[HSE06] WTeS (R3m, rhombohedral): theoretical smallest direct band-gap energy Eg,dir = 2.03 eV
[r²SCAN] OsKRb2O4 (I4/mmm, tetragonal): density = 4.99 g/cm^3, atomization energy per atom = 4.24 eV/atom
[r2SCAN+rVV10] VP2S6 (Fdd2, orthorhombic): density = 2.77 g/cm^3, atomization energy per atom = 3.85 eV/atom
[r2SCAN+rVV10] TbTl4Te5 (R-3m, rhombohedral): mean atomic volume = 33.3 Å^3/atom
[GGA-PBE] Fe6Ge2P (P-62m, hexagonal): density = 7.82 g/cm^3, E_hull (compound itself excluded from the hull) = 13 meV per atom, atomization energy per atom = 4.72 eV/atom, electronic DOS g(EF) = 0.75 per eV per atom
[r²SCAN] Be2Os2Y (I4/mmm, tetragonal), spin-unpolarized: mean atomic volume = 15.3 Å^3/atom
[r2SCAN+rVV10] CsK3Te (Pm-3m): density = 1.91 g/cm^3, E_hull (compound itself excluded from the hull) = 188 meV per atom, atomization energy per atom = 1.78 eV/atom, electronic DOS g(EF) = 0.30 per eV per atom
[GGA-PBE] Mn4O3S (I222, orthorhombic): theoretical smallest direct band-gap energy Eg,dir = 0.73 eV
[GGA-PBE] Zn2CaGe2 (I4/mmm, tetragonal): net spin moment = 0.00 μ_B/atom
[r²SCAN] WNbKO6 (P3, trigonal), spin-unpolarized: formation energy per atom = -2.56 eV/atom
[r²SCAN] orthorhombic barium vanadium trisulfide (Cmc21, orthorhombic): mean atomic volume = 23.3 Å^3/atom [measured: volume = 21.73 Å³/atom (diffraction)]
[r²SCAN] cubic perovskite Rh3ScB: density = 8.84 g/cm^3, E_hull (compound itself excluded from the hull) = -30 meV per atom, atomization energy per atom = 6.11 eV/atom, electronic DOS g(EF) = 0.68 per eV per atom